Task: estimate the PBEsol result for ordered Pt2Ge1.5Si1.5 [No. 6].
Answer: shortest distance from Ge to its first shell of neighbours 2.416 Å and longest distance from Ge to its first shell of neighbours 2.903 Å

Q: What does PW91 give for Mg2Na2CS [No. 99] ((001) biaxial strain, ε = -0.75%)?
A: The electron effective mass is 0.18 m_e.

Q: What does MACE-MPA-0 (machine-learned potential) give for PbSe2O5 [P21/c] (-0.5% uniaxial strain along [010])?
A: The volume is 17.7 Å³/atom.
In experiments on unstrained PbSe2O5 (P21/c), the volume is 15.58 Å³/atom (295 K, diffraction).

Task: estimate the revPBE+D3(BJ) result for Ag [Fm-3m] (-1% uniaxial strain along [001]).
Answer: density of states within about 0.2 eV of the Fermi level 0.258 states/eV per atom, mean Fermi velocity 14.50 10⁵ m/s, energy relative to the unstrained cell 0.112 meV/atom and uniaxial stress, positive in tension -0.434 GPa

Task: estimate the PBE result for ordered Mg0.25Cd0.75F2 [No. 71] (in the unit cell of MgMn3F8).
Answer: electron effective mass 0.47 m_e

Q: What does PBEsol give for SnSi3O8 [C2/m] (+1% biaxial strain in the (010) plane)?
A: The longest distance from O to its first shell of neighbours is 2.004 Å and the strain normal to the (010) plane is -0.561 %.

Q: What does PBEsol give for PtKRbI6 [No. 216]?
A: The bulk modulus is 13 GPa.

Q: What does PBEsol give for rock-salt YSe [Fm-3m]?
A: The density of states within about 0.2 eV of the Fermi level is 0.492 states/eV per atom, the mean Fermi velocity is 8.541 10⁵ m/s, the Drude plasma energy (mean over directions) is 6.527 eV and the resistivity times mean free path, ρλ (mean over directions) is 10.52 10⁻¹⁶ Ω m².

Task: estimate the PBEsol result for AlGaInN3 [No. 186].
Answer: volume 12.4 Å³/atom

Q: What does PBE give for Li4CuMnO4 [P2/m]?
A: The volume is 9.8 Å³/atom.

Task: estimate the PW91 result for ordered TiGe0.5Si1.5 [No. 5].
Answer: density of states within about 0.2 eV of the Fermi level 0.366 states/eV per atom

Task: estimate the optB88-vdW result for Zn7S4Se3 [No. 160] ((0001) biaxial strain, ε = +1.2%).
Answer: energy relative to the unstrained cell 2.713 meV/atom and mean in-plane stress, positive in tension 1.508 GPa